C8H10Br2Cl4N6O2Pd (P-1): calculated and measured properties

Volume
- measured: 13.76 Å³/atom (295 K, diffraction)
- calculated, r2SCAN+rVV10: 13.15 Å³/atom